Computed values

Within PET-MAD-S 1.6 (machine-learned potential), Ag$_2$SrSnCl$_6$ (No. 146) is found to have a formation enthalpy of -1.43 eV atom⁻¹.

Measurements on Al3Zr (D023 tetragonal (tI16), I4/mmm) find a formation enthalpy of -206.4 kJ/mol, or -0.5348 eV/atom (298 K, solution calorimetry in liquid Al). Within PET-OMAD-S (machine-learned potential), Al3Zr (P4/mmm) is found to have a formation enthalpy of -0.19 eV atom⁻¹.

Ba3RaPd2O6 (C2) was studied in DFT (PBEsol), where its formation enthalpy equals -2.01 eV atom⁻¹.

CaMg$_2$Se$_3$ (No. 71) was studied in MACE-MPA-0 (machine-learned potential), where its formation enthalpy equals -1.48 eV atom⁻¹.

Within r2SCAN meta-GGA, BaHfAs$_2$O$_8$ (No. 147) is found to have a formation enthalpy of -2.45 eV atom⁻¹.

Within WC, TiMnCoGe (No. 216) is found to have a formation enthalpy of -0.49 eV atom⁻¹.

MnFe$_2$Pd (No. 139) was studied in DFT (PBEsol) (remark: not the ground state), where its formation enthalpy equals 0.17 eV atom⁻¹.

Li5RbO6 (Imm2) was studied in HSE06 hybrid DFT, where its formation enthalpy equals -1.26 eV atom⁻¹.